{"formula": "ScNbO4", "sg": "P21/c", "xc": "r2SCAN", "cell length a [Å]": 5.703, "b [Å]": 4.782, "c [Å]": 5.690, "density [g/cm³]": 4.698, "mean nearest-neighbour distance [Å]": 1.989, "β angle of the conventional unit cell [°]": 113.1}
{"formula": "CuGaRh2", "sg": "Fm-3m, cubic", "xc": "PET-OMAD-S (machine-learned potential)", "bulk modulus B0 [GPa]": 199}
{"formula": "Rh4Ni", "sg": "Immm", "xc": "r2SCAN", "DOS within ~0.2 eV of EF [states/eV per atom]": 1.459}
{"formula": "lithium astatide", "sg": "F-43m, cubic", "xc": "PBEsol", "atomic volume [A^3/atom]": 35.0}
{"formula": "CaF6Ge", "sg": "R-3, rhombohedral", "xc": "HSEsol+SOC", "elastic modulus C33 [GPa]": 39.20, "elastic modulus C44 [GPa]": 22.86, "Hill-averaged Poisson ratio": -0.036, "vL (polycrystal) [km/s]": 3.189, "transverse acoustic velocity vT in polycrystalline form [km/s]": 2.294, "θD from elastic constants [K]": 296.3}
{"formula": "Br3Cl3GeKSc", "sg": "P1, triclinic", "xc": "PBEsol", "Voigt–Reuss–Hill shear modulus [GPa]": 5.27, "Hill Young's modulus EH [GPa]": 14.11, "Hill-averaged Poisson ratio": 0.339, "vL (polycrystal) [km/s]": 2.691, "transverse acoustic velocity vT in polycrystalline form [km/s]": 1.327}
{"formula": "As2BRb3", "sg": "C2/c, monoclinic", "case": "P = 3 GPa", "xc": "PBEsol", "atomic volume [A^3/atom]": 29.4, "measured": "As2BRb3 (C2/c) at ambient pressure: volume = 34.62 Å³/atom (diffraction)"}
{"formula": "Re2S7SeTa2", "sg": "P3m1, trigonal", "xc": "r2SCAN+D3(BJ)", "minimum optical phonon frequency ω_min at the Γ point (imaginary modes negative) [cm^-1]": 16.56}
{"formula": "NaPS2", "sg": "R3m, rhombohedral", "xc": "r2SCAN", "atomic volume [A^3/atom]": 18.7}
{"formula": "In2O3", "sg": "P63/mmc", "case": "at 6 GPa", "xc": "LC-ωPBE+SOC", "remark": "without LO-TO splitting", "maximum zone-center phonon frequency (no LO-TO splitting) [cm^-1]": 673, "measured": "In2O3 (cubic bixbyite, Ia-3) at ambient pressure: highest zone-centre phonon = 636.2 cm⁻¹ (single crystal, 10 K, Raman spectroscopy)"}
{"formula": "CoNi3Zr8", "sg": "P422, tetragonal", "xc": "LAK", "remark": "doubtful: it includes the strain energy of another functional's geometry", "mixing enthalpy with respect to I4/mcm Zr2Co and I4/mcm Zr2Ni [meV per atom]": 5.914}
{"formula": "Ni2Sc3Zn", "sg": "P4/mmm, tetragonal", "xc": "N12", "atomic volume [A^3/atom]": 16.2}
{"formula": "La2Rh3Ge", "sg": "R-3m", "case": "-4.5% biaxial strain in the (0001) plane, other dimensions held", "xc": "r2SCAN", "minimum optical phonon frequency ω_min at the Γ point (imaginary modes negative) [cm^-1]": 78.53}
{"formula": "La3OSn", "sg": "Pm-3m, cubic", "case": "(001) in-plane biaxial strain of -1.6%", "xc": "PBEsol", "minimum optical phonon frequency ω_min at the Γ point (imaginary modes negative) [cm^-1]": 97.81}
{"formula": "YCdNS", "sg": "R-3m", "xc": "LDA", "average electron effective mass [m₀]": 0.18}
{"formula": "In4LuSc3", "sg": "I4/mmm, tetragonal", "xc": "HSE06", "calculated band gap [eV]": 0.00}
{"formula": "In4Ni3Pd", "sg": "Im-3m, cubic", "xc": "HSE06", "E_f [eV/atom]": -0.31}
{"formula": "Cd2MgTe4Zn", "sg": "R3m, rhombohedral", "xc": "AM05", "E_f [eV/atom]": -0.49}
{"formula": "calcium nickel nitride", "sg": "P42/mmc, tetragonal", "xc": "r2SCAN", "phonon-induced electrical resistivity parallel to the basal plane at 300 K [μΩ-cm]": 2.725, "c-axis ρe-ph at 300 K [μΩ-cm]": 118.3, "electron-phonon coupling constant λ": 0.069, "conduction-electron mean free path at 300 K [nm]": 34.36}
{"formula": "Cu2LaMgP2", "sg": "P-3m1, trigonal", "xc": "HSE06", "atomic volume [A^3/atom]": 17.5}
{"formula": "HfPt9Ti2", "sg": "P-3m1, trigonal", "xc": "vdW-DF-cx", "DOS within ~0.4 eV of EF [states/eV per atom]": 0.629}
{"formula": "Hf3Se4Te2", "sg": "P-3m1, trigonal", "xc": "BEEF-vdW", "E_f [eV/atom]": -1.14}
{"formula": "K3VO4", "sg": "I-42m", "case": "-2% biaxial strain in the (001) plane", "xc": "r2SCAN", "minimum optical phonon frequency ω_min at the Γ point (imaginary modes negative) [cm^-1]": 51.46, "mean high-frequency relative permittivity": 2.493, "orientationally averaged refractive index in the long-wavelength limit": 1.579, "double refraction (ne − no)": 0.008}
{"formula": "ordered Mg0.75Zn0.25O", "sg": "Cmmm, orthorhombic", "case": "(001) in-plane biaxial strain of +1%", "xc": "PET-MAD-S 1.6 (machine-learned potential)", "strain energy per atom [meV per atom]": 2.102, "average of the two in-plane principal stresses (tension taken as positive) [GPa]": 3.559}
{"formula": "Sb2SiZn", "sg": "I-42d, tetragonal", "case": "(100) in-plane biaxial strain of +1%", "xc": "SevenNet-0+D3(BJ) (machine-learned potential)", "remark": "without LO-TO splitting", "maximum zone-center phonon frequency (no LO-TO splitting) [cm^-1]": 320}
{"formula": "AgCu2AsTe4", "sg": "I-42m", "case": "+1.6% biaxial strain in the (001) plane, other dimensions held", "xc": "MS0", "calculated band gap [eV]": 0.00}
{"formula": "aluminium phosphide", "sg": "P42/mnm, tetragonal", "case": "uniaxial strain ε = +3% along [001]", "xc": "r2SCAN", "cell length a [Å]": 6.571, "c [Å]": 4.010, "density [g/cm³]": 2.223, "mean nearest-neighbour distance [Å]": 2.376, "shortest P–neighbor distance in the first coordination shell [Å]": 2.376, "maximum first-shell P–neighbour separation r_max [Å]": 2.387, "measured": "unstrained AlP (zincblende, F-43m): density = 2.42 g/cm³ (298 K)"}
{"formula": "Sr2AuCu", "sg": "Fm-3m", "xc": "r2SCAN", "calculated band gap [eV]": 0.00}
{"formula": "Sc3In3AlN7", "sg": "R3m", "xc": "PBEsol", "hole effective mass mh* harmonically averaged over directions [m₀]": 0.524, "Voigt–Reuss–Hill shear modulus [GPa]": 119.7, "Hill Young's modulus EH [GPa]": 299.9, "elastic modulus C11 [GPa]": 387.4, "elastic modulus C12 [GPa]": 124.8}
{"formula": "Zr2Fe", "sg": "Cmcm", "xc": "HSE12s", "remark": "doubtful: it relaxed to a cell whose proportions differ from the given one's by over 8%", "atomic volume [A^3/atom]": 20.7, "measured": "Zr2Fe (I4/mcm): volume = 19.01 Å³/atom (diffraction)"}
{"formula": "IrAgCuGa", "sg": "F-43m", "case": "on the lattice of IrPdCuGa", "xc": "PBEsol", "calculated band gap [eV]": 0.00}
{"formula": "Ca4I5P", "sg": "C2/m, monoclinic", "xc": "PBEsol", "hole effective mass mh* harmonically averaged over directions [m₀]": 0.755, "Voigt–Reuss–Hill shear modulus [GPa]": 13.38, "Hill Young's modulus EH [GPa]": 32.99, "Hill-averaged Poisson ratio": 0.233, "vL (polycrystal) [km/s]": 3.105}